Within LDA, InGaAsSb (R3m, rhombohedral) is found to have a cell volume per atom of 28 Å3/atom. Within PET-OMat-S (machine-learned potential), titanium monosilicide (Cmmm, orthorhombic) (at 7.5 GPa) is found to have a cell volume per atom of 14 Å3/atom. When GaInO3 (P63/mmc) is measured, the volume is 11.42 Å³/atom (diffraction). Within SevenNet-0 (machine-learned potential), GaInO₃ (R3̄, rhombohedral) is found to have a cell volume per atom of 12 Å3/atom. Al3P2As (Imm2) (+2% uniaxial strain along [001]) was studied in AM05, where its cell volume per atom equals 21 Å3/atom. InAlN₂ (P3m1, trigonal) was studied in PW91, where its cell volume per atom equals 13 Å3/atom. Within PBEsol, La₂TiNiO₆ (Fm3̄m, cubic) is found to have a cell volume per atom of 12 Å3/atom. Experiment gives MgTiO3 (R-3) at ambient pressure a volume of 10.26 Å³/atom (diffraction). Within rigid-ion Morse (force field), magnesium titanate (P4mm, tetragonal) (at 5 GPa) (remark: doubtful: it relaxed to a cell whose proportions differ from the given one's by over 8%) is found to have a cell volume per atom of 11 Å3/atom. Hg₂SeTe (P3m1, trigonal) was studied in PBE (remark: doubtful), where its cell volume per atom equals 34 Å3/atom. Within PBE+U, Na₂CoF₅ (C2/c, monoclinic) is found to have a cell volume per atom of 14 Å3/atom. Within PBEsol, BaIn₂Al₂ (Imm2, orthorhombic) is found to have a cell volume per atom of 26 Å3/atom. Within RPBE, Nb₄C₃N (Pm3̄m, cubic) is found to have a cell volume per atom of 11 Å3/atom. TaNbC₂ (P4/mmm, tetragonal) was studied in PET-OMat-S (machine-learned potential), where its cell volume per atom equals 11 Å3/atom.